First-principles data

We ran B1WC on Bi2Sb2Se3Te3 (C2/m) and found that its calculated widest gap near the Fermi level is 0.736 eV and its calculated gap between filled and empty levels is 0.736 eV.

When orthorhombic CuGeO3 (Pmma) is calculated with revPBE0 (remark: not the ground state), the calculated widest gap near the Fermi level is 4.130 eV, the calculated gap between filled and empty levels is 4.130 eV and the largest spin moment on one atom is 0.754 μB. In the lab, it shows a band gap of 3.5 eV (orthorhombic chain germanate, optical absorption).

When a gallium atom occupying a cadmium lattice site in CdSrRb2As2 (P-4m2) (site fraction 1/4) is calculated with hybrid DFT (HSE06), the calculated widest gap near the Fermi level is 0.737 eV and the calculated gap between filled and empty levels is 0.000 eV.

When a platinum atom occupying a zinc lattice site in ZnTe (P6422) (site fraction 1/12) is calculated with DD-RSH-CAM, the calculated widest gap near the Fermi level is 0.236 eV and the calculated gap between filled and empty levels is 0.236 eV. In the lab, undoped ZnTe (F-43m) shows a band gap of 2.2 eV (approximate).

When a neutral scandium self-interstitial in ordered Sc0.5In0.5N (Pmc21) (periodic cell with 32 atoms) is calculated with hybrid DFT (HSE06), the calculated widest gap near the Fermi level is 1.291 eV and the calculated gap between filled and empty levels is 0.000 eV.

We ran hybrid DFT (HSE06) on HfCuTlSe3 (Cmcm) and found that its calculated widest gap near the Fermi level is 1.253 eV and its calculated gap between filled and empty levels is 1.253 eV.

We ran WC on a barium atom occupying a lanthanum lattice site in YLaO3 (P-6m2) (site fraction 1/6) and found that its calculated widest gap near the Fermi level is 1.952 eV and its calculated gap between filled and empty levels is 0.000 eV.

When a neutral oxygen monovacancy (site 2 of 2) in NaIO3 (Pnma) (periodic cell with 40 atoms) is calculated with hybrid DFT (HSE06), the calculated widest gap near the Fermi level is 3.753 eV and the calculated gap between filled and empty levels is 3.753 eV.

We ran hybrid DFT (HSE06) on Ge substituting for O in wurtzite BeO (P63mc) (1 in 24) and found that its calculated widest gap near the Fermi level is 3.805 eV, its calculated gap between filled and empty levels is 1.893 eV and its net spin moment of the cell is 2 μB. Experiment gives undoped BeO (wurtzite, P63mc) a band gap of 10.6 eV.

We ran hybrid DFT (HSE06) on Sc2S3 (P-1) and found that its calculated widest gap near the Fermi level is 2.245 eV and its calculated gap between filled and empty levels is 2.245 eV. As measured, Sc2S3 (Fddd) has a band gap of 2.78 eV.

When Bi substituting for Sn in PbSnS3 (Pnma) (1 in 8) is calculated with vdW-DF-C09 (remark: doubtful), the calculated widest gap near the Fermi level is 0.791 eV. When undoped PbSnS3 (orthorhombic, Pnma) is measured, the band gap is 1.05 eV.

We ran DFT (LDA) on ordered Ga0.75Al0.25As (P3m1) and found that its calculated widest gap near the Fermi level is 0.456 eV and its calculated gap between filled and empty levels is 0.456 eV. In the lab, Ga0.75Al0.25As (alloy, F-43m) shows a band gap of 1.81 eV (film, 300 K, direct, reflectivity).

When orthorhombic MgSiN2 (Pna21) is calculated with mTASK, the calculated widest gap near the Fermi level is 6.227 eV and the calculated gap between filled and empty levels is 6.227 eV. Experiment gives it a band gap of 5.6 eV (wurtzite-type superstructure, orthorhombic, powder, X-ray absorption and emission spectroscopy).

We ran DFT-PBEsol on neutral germanium on the silicon site (site 1 of 5) in Ge2Si9C (Cm) (periodic cell with 48 atoms) and found that its calculated widest gap near the Fermi level is 0.270 eV and its calculated gap between filled and empty levels is 0.270 eV.

We ran DD-RSH-CAM on neutral copper on the arsenic site in Cu3KRb2As2 (R-3m) (periodic cell with 32 atoms) and found that its calculated widest gap near the Fermi level is 1.377 eV and its calculated gap between filled and empty levels is 1.377 eV.

When InAsO4 (I41/amd) is calculated with mTASK, the calculated widest gap near the Fermi level is 3.603 eV and the calculated gap between filled and empty levels is 3.603 eV.

When a neutral sulfur monovacancy in ZnBaS2O8 (P-3) (periodic cell with 36 atoms) is calculated with DFT (r2SCAN) (remark: doubtful), the calculated widest gap near the Fermi level is 2.492 eV.

We ran PBE0 on W2Ba3O9 (R-3c) and found that its calculated widest gap near the Fermi level is 5.798 eV and its calculated gap between filled and empty levels is 5.798 eV.

We ran DFT-PBEsol on a rhodium atom occupying a zinc lattice site in ZnGaInO4 (R3m) (site fraction 1/7) (remark: doubtful: the moment doesn't fit the electron count, so bands are partly filled on this k-mesh) and found that its calculated widest gap near the Fermi level is 0.875 eV and its calculated gap between filled and empty levels is 0.000 eV. Experimentally, undoped ZnGaInO4 (R-3m) has a band gap of 3.27 eV (powder, optical gap).

We ran DFT (r2SCAN) on an iridium atom occupying an aluminum lattice site in 3R-AlCuO2 (site fraction 1/7) and found that its calculated widest gap near the Fermi level is 1.956 eV and its calculated gap between filled and empty levels is 1.956 eV.

When a selenium atom occupying a zinc lattice site in chalcopyrite ZnGeP2 (I-42d) (site fraction 1/8) is calculated with DD-RSH-CAM, the calculated widest gap near the Fermi level is 1.440 eV and the calculated gap between filled and empty levels is 1.440 eV. Experiment gives undoped ZnGeP2 (I-42d) a band gap of 2.0 eV (single crystal, absorption edge and electroreflectance).

When SrGe2O5 (C2/c) is calculated with hybrid DFT (HSE06), the calculated widest gap near the Fermi level is 4.349 eV and the calculated gap between filled and empty levels is 4.349 eV.

We ran DD-RSH-CAM on BaCu2O2 (I41/amd) and found that its calculated widest gap near the Fermi level is 3.539 eV and its calculated gap between filled and empty levels is 3.539 eV.

When a barium atom occupying a strontium lattice site in TiSr6O8 (Fm-3m) (site fraction 1/12) is calculated with vdW-DF-cx, the calculated widest gap near the Fermi level is 2.922 eV and the calculated gap between filled and empty levels is 2.922 eV.